DFT results

| formula | space group | case | theory | remark | result | lab value |
|---|---|---|---|---|---|---|
| anti-K2NiF4-type Ca$_{4}$P$_{2}$O | - | - | DFT (r2SCAN) | - | magnetic moment 0.00 Bohr magnetons per atom | - |
| Cu$_{3}$Ni$_{2}$S$_{12}$ | P2/m, monoclinic | - | r2SCAN+rVV10 | the magnetic order is undecided | largest atom-resolved magnetic moment 1.03 Bohr magnetons; magnetic polarization J 0.09 T; absolute spin polarisation at the Fermi level 24 %; lowest energy among non-FM spin configurations, referenced to FM 1 meV per magnetic atom | - |
| Hg2GeTe4 | I-4 | start: r²SCAN | G0W0 from r2SCAN | - | lowest direct r2SCAN+G0W0 bandgap 0.84 eV; offset of the smallest direct gap above the band gap in G0W0 starting from r2SCAN 0.00 eV | band gap 0.4 eV (polycrystal, Goldsmid-Sharp estimate from the measured Seebeck maximum) |
| Ti2V4H13 | Amm2 | species: H2, start: crystal | DFT (r2SCAN) | the crystal is unstable | ΔE for H$_{2}$ release -1.40 eV per molecule | - |
| SOCl2·H2O | P21 | - | DFT (r2SCAN) | - | E$_{form}$ -0.80 eV per atom | - |
| NaCrCl3 | Cc | - | r2SCAN+rVV10 | - | E$_{form}$ -1.70 eV per atom | - |
| Nb3PS3 | P63/m | - | DFT (r2SCAN) | - | elastic shear modulus 53 GPa; Young's modulus (Y) 135 GPa | - |
| RbFePdF$_{6}$ | F$\bar{4}$3m, cubic | - | r2SCAN linear response | - | energy width of the spin-wave dispersion from a linear-response (LR) calculation 231 meV; θ$_{CW}$ (linear response) -419 K; linear-response spin-wave stiffness constant 825 meV Å²; MFA Curie temperature from linear-response J$_{ij}$ 733 K | - |
| CuFeI$_{4}$ | I$\bar{4}$, tetragonal | - | a test of r2SCAN+rVV10's magnetic order (no splitting calculated) | - | HSE06 mean altermagnetic band splitting 0.000 eV | - |
| VCo$_{2}$Ga$_{5}$ | P4$_{2}$/m, tetragonal | transition: Néel | PBE linear response, Monte Carlo | - | antiferromagnetic ordering temperature T_N from linear-response exchange parameters 253 K | - |
| RbTlAg$_{2}$I$_{6}$ | P1, triclinic | - | r2SCAN+rVV10 | - | magnetic moment 0.00 Bohr magnetons per atom | - |
| EuNbN2 | Fd-3m | - | DFT (r2SCAN) | - | largest atom-resolved magnetic moment 6.42 Bohr magnetons; magnetic polarization J 1.51 T; absolute spin polarisation at the Fermi level 33 %; lowest energy among non-FM spin configurations, referenced to FM 3 meV per magnetic atom | - |
| Na$_{2}$BaCdP$_{2}$ | Pmc2$_{1}$, orthorhombic | - | r2SCAN+rVV10 | - | energy above the convex hull of competing phases -6 meV/atom | - |
| Ba2CaZr2O7 | Cmc21 | - | DFT (r2SCAN) | - | magnetic moment 0.00 Bohr magnetons per atom | - |
| BaCr$_{2}$O$_{4}$ | Fd$\bar{3}$m, cubic | - | r2SCAN+U | - | V/N 13.3 Å^3/atom | BaCr2O4 (Pmmn): volume 13.37 Å³/atom (diffraction) |
| KMn$_{2}$P$_{2}$ | I4/mmm, tetragonal | double counting: fixed, kelvin: 600 | PBEsol+DMFT at 600 K with a fixed double counting, paramagnetic | - | E$_{g}$ (DMFT, paramagnetic) 0.0 eV; largest long-lived local moment of the paramagnet along a single axis from dynamical mean-field theory 2.9 Bohr magnetons; highest DMFT-calculated instantaneous local moment along the quantization axis 3.23 Bohr magnetons | - |